First-principles data

When CuFeO2 (space group C2/m) (-1.2% (001) biaxial strain) is calculated with DFT (PBEsol), the total magnetic moment per atom is 0.00 μB/atom. As measured, unstrained CuFeO2 (delafossite, rhombohedral, R-3m) has a saturation moment per atom of 1.25 μB (powder, in a saturating field, 8 K, pulsed-field magnetization). We ran hybrid DFT (HSE06) on TiMnO4 (space group P21/c) (+2% biaxial strain in the (001) plane, other dimensions held) and found that its total magnetic moment per atom is 0.00 μB/atom. When Fe2Co4AlSi (space group P4/nmm) (using the Fe2Co4AlGa cell parameters) is calculated with DFT (r2SCAN), the total magnetic moment per atom is 1.38 μB/atom. As measured, Co2FeAl0.5Si0.5 (alloy, Heusler, Fm-3m) has a saturation moment per atom of 1.38 μB (epitaxial film, low temperature, SQUID magnetometry). We ran PBEsol+SOC on VFeCoGa (space group F-43m) (-1.6% [001] uniaxial strain) and found that its total magnetic moment per atom is 0.24 μB/atom. When CaVI4 (space group P2/m) is calculated with HSE06+D3(BJ), the total magnetic moment per atom is 0.50 μB/atom. When LiMnPO5 (space group P-1) is calculated with HLE16, the total magnetic moment per atom is 0.00 μB/atom. We ran optB86b-vdW on Sr2TiRuO6 (space group Fm-3m) and found that its total magnetic moment per atom is 0.20 μB/atom. When Rh7Co (space group I4/mmm) is calculated with hybrid DFT (HSE06), the total magnetic moment per atom is 0.00 μB/atom. When NiNb2O6 (space group P-421m) is calculated with DFT (r2SCAN), the total magnetic moment per atom is 0.22 μB/atom. We ran DFT (r2SCAN) on K2BaMnV2O8 (space group P-3m1) (+2% biaxial strain in the (11-20) plane, other dimensions held) and found that its total magnetic moment per atom is 0.36 μB/atom. We ran DFT (r2SCAN) on CaCrO3 (space group Pm-3m) (remark: not the ground state) and found that its total magnetic moment per atom is 0.40 μB/atom. We ran hybrid DFT (HSE06) on Cu2CrBr6 (space group R3) (using the Cu2CrCl6 cell parameters) and found that its total magnetic moment per atom is 0.22 μB/atom. We ran DFT (PBEsol) on Ta5VPt2 (space group P-4m2) and found that its total magnetic moment per atom is 0.08 μB/atom. When SbTiO3 (space group R3m) is calculated with vdW-DF-cx+U+SOC, the total magnetic moment per atom is 0.20 μB/atom. We ran DFT (PBEsol) on SrFeAlSe4 (space group P4/nbm) and found that its total magnetic moment per atom is 0.68 μB/atom. When Cs2CaMn2Te4 (space group C2/m) is calculated with DFT (r2SCAN) (remark: not the ground state), the total magnetic moment per atom is 1.11 μB/atom. We ran DFT (PBEsol) on MnRu8Pt2Pd (space group Amm2) (remark: not the ground state) and found that its total magnetic moment per atom is 0.17 μB/atom. When CrAu3 (space group Pm-3m) (-1% (001) biaxial strain) is calculated with DFT (LDA), the total magnetic moment per atom is 1.10 μB/atom. We ran AM05 on BaIrF6 (space group R-3m) and found that its total magnetic moment per atom is 0.12 μB/atom. When CuCoP2O7 (space group C2) is calculated with DFT (PBEsol), the total magnetic moment per atom is 0.36 μB/atom. When Fe2Ru9Ag (space group P4/mmm) is calculated with DFT (PBEsol), the total magnetic moment per atom is 0.08 μB/atom. When LuMn2Al5 (space group I4/mmm) is calculated with MS-B86bl, the total magnetic moment per atom is 0.00 μB/atom. We ran HSEsol on MnNi3Pt (space group I4mm) (remark: not the ground state) and found that its total magnetic moment per atom is 1.34 μB/atom. We ran PBE+U on Cs2KNi2F7 (space group I4/mmm) and found that its total magnetic moment per atom is 0.00 μB/atom.